Simulation summary

Compound & Symmetry & Case & measured & Functional & Remark & Volume [Å³/atom] \\
\hline
In2TeS & Pmn21 & +2% uniaxial strain along [001] & - & LDA & doubtful: it relaxed to a cell whose proportions differ from the given one's by over 8% & 26.7 \\
CsScS$_2$ & R$\bar{3}$m, #166 & - & - & SevenNet-l3i5 (machine-learned potential) & - & 26.1 \\
SrPdP & I4$_1$md, #109 & -1% uniaxial strain along [100] & - & LDA & - & 20.6 \\
Sn4SSe3 & Pmmm & - & - & PET-MAD-S 1.6 (machine-learned potential) & - & 26.8 \\
wurtzite cadmium selenide & - & - & volume 28.05 Å³/atom (diffraction) & r2SCAN & - & 28.9 \\
V5Ru & Cmmm & +0.75% biaxial strain in the (100) plane & - & HISS+SOC & - & 12.9 \\
Sr$_2$Ir$_2$AlSi & P4mm, #99 & -1.5% biaxial strain in the (001) plane & - & SCAN & - & 23.0 \\
magnesium boron nitride & P6$_3$/mmc, #194 & -1% biaxial strain in the (0001) plane & unstrained Mg3BN3 (P63/mmc): volume 12.46 Å³/atom (diffraction) & PBEsol & - & 12.2 \\